Simulation summary

WMo₃S₈ (P-6m2, No. 187) was studied in HSE06+D3(BJ), where its elastic constant C13 equals 12.96 GPa, its elastic constant C33 equals 82.89 GPa, its elastic constant C44 equals 28.73 GPa and its Poisson's ratio (Hill average) equals 0.197.
GaSeH (P1, No. 1) was studied in GW (G₀W₀@HSE06), where its calculated band gap equals 3.18 eV.
2H-WSe₂ (-1% uniaxial strain along [0001]) was studied in rev-vdW-DF2, where its volume equals 20.4 Å³ per atom. In the lab, unstrained WSe2 (P63/mmc) shows a volume of 20.15 Å³/atom (diffraction).
Cu₃AsTe₄ (I-42m, No. 121) (-1% uniaxial strain along [100]) was studied in DFT-PBEsol (remark: metallic, and in good metals electrons carry most of the heat; the lattice part leaves out scattering by electrons, so may be too high), where its lowest optical phonon at the zone centre (negative if imaginary) equals 53.13 cm⁻¹, its mean lattice thermal conductivity at 300 K equals 5.905 W/(m K), its lattice thermal conductivity across the c axis at 300 K equals 6.282 W/(m K), its lattice thermal conductivity along the c axis at 300 K equals 5.149 W/(m K) and its mean lattice thermal conductivity at 300 K with a single isotope of each element equals 6.008 W/(m K). In experiments on unstrained Cu3AsTe4 (phase not stated), the thermal conductivity is 5.9 W/(m K) (300 K).
Ba₂ZnO₂Br₂ (C2/m, No. 12) was studied in DFT (r2SCAN), where its lowest optical phonon at the zone centre (negative if imaginary) equals 59.92 cm⁻¹, its mean electronic relative permittivity equals 3.519 and its long-wavelength refractive index (mean over directions) equals 1.876.
Within DFT-PBEsol, Ti₄Ru₃Cu (Pmmm, No. 47) (on the lattice of Ti4Co3Cu) is found to have a lowest optical phonon at the zone centre (negative if imaginary) of 78.03 cm⁻¹.
Within PET-OMat-S (machine-learned potential), HgZn3Se4 (R3m) is found to have a lowest optical phonon at the zone centre (negative if imaginary) of 26.75 cm⁻¹.
KAg2PSe4 (I-42m) was studied in r²SCAN+D4, where its volume equals 25.6 Å³ per atom.
Ti3Se2Te4 (P-3m1) was studied in rVV10, where its elastic constant C33 equals 45.58 GPa, its elastic constant C44 equals 15.02 GPa and its Poisson's ratio (Hill average) equals 0.257.
IrAlO₄ (Cmmm, No. 65) was studied in DFT (r2SCAN), where its lattice constant a equals 6.223 Å, its lattice constant b equals 6.293 Å, its lattice constant c equals 3.011 Å, its density equals 7.976 g/cm³ and its mean distance to the nearest neighbour equals 1.910 Å.
Within AM05, BaLaSi₂Ge₂ (P-3m1, No. 164) is found to have a density of states within about 0.2 eV of the Fermi level of 0.474 states/eV per atom.
Ti₂Sn (I4/mmm, No. 139) was studied in PBEsol+DMFT, where its largest lasting moment of a d shell in the paramagnet equals 0.170 μB, its largest instantaneous moment of a d shell equals 1.679 μB and its mass enhancement of the quasiparticles equals 1.219.
W₂Nb₃C₅ (P-6m2, No. 187) was studied in MACE-MPA-0 (machine-learned potential), where its shear modulus (Hill average) equals 136.2 GPa, its Young's modulus (Hill average) equals 363.0 GPa, its elastic constant C11 equals 544.2 GPa, its elastic constant C12 equals 239.7 GPa, its elastic constant C13 equals 254.4 GPa and its elastic constant C33 equals 692.3 GPa.
Rb₂NaLiS₂ (P-4m2, No. 115) was studied in r²SCAN-L, where its volume equals 25.4 Å³ per atom.
CaPtCuSi₂ (I-4m2, No. 119) was studied in PET-OMat-S (machine-learned potential), where its bulk modulus equals 104 GPa.
Al₅P₂As₃ (Imm2, No. 44) was studied in DFT-PBEsol (remark: doubtful), where its mean electron mass equals 0.33 electron masses.